First-principles data

Formula; Space group; Case; experiment; Method; Remark; Computed smallest direct gap [eV]
polar orthorhombic zirconium(IV) oxide; -; -; ZrO2 (monoclinic, P21/c): smallest direct gap 5.3 eV (electron energy loss spectroscopy); PBE0@PBE; -; 6.784
Ag3TaSb2O9; P-3m1; -; -; PBE0@PBE; -; 4.012
hafnium(IV) oxide (HfO2); P42/nmc; (001)-plane biaxial strain: -3%; unstrained HfO2 (phase not stated): smallest direct gap 5.9 eV; GW (G₀W₀@PBE); -; 6.455
lithium metaniobate (LiNbO3); C2/m; -; LiNbO3 (R3c): smallest direct gap 4.3 eV (single crystal, 298 K, direct transition); DFT (PBE); -; 3.762
lanthanum yttriate (LaYO3); P3m1; -; -; LDA (VWN); -; 4.297
Hf3GeO8; P-43m; +2% biaxial strain in the (111) plane; -; DFT (PBE); -; 4.234
GeBi2Sb2Te7; P-3m1; (0001)-plane biaxial strain: -3.6%; -; rev-vdW-DF2; doubtful: the gap is so narrow that the bands may be crossed or inverted; 0.413
trigermanium tetranitride (Ge3N4); P31c; uniaxial strain ε = +3.6% along [0001]; -; PBE+D3(BJ); -; 2.286
AsSbSeTe2; -; sheet; -; DFT (LDA); -; 0.889
pyrargyrite silver orthothioantimonite; -; (0001)-plane biaxial strain: -0.8%; -; PW91; -; 0.999
AlBiLa2O6; P-6m2; -; -; HSE06@PBE; -; 3.734
Ge2ZrSiO6; Pmm2; on the lattice of Ge2ZrTiO6; -; DFT (r2SCAN); -; 2.637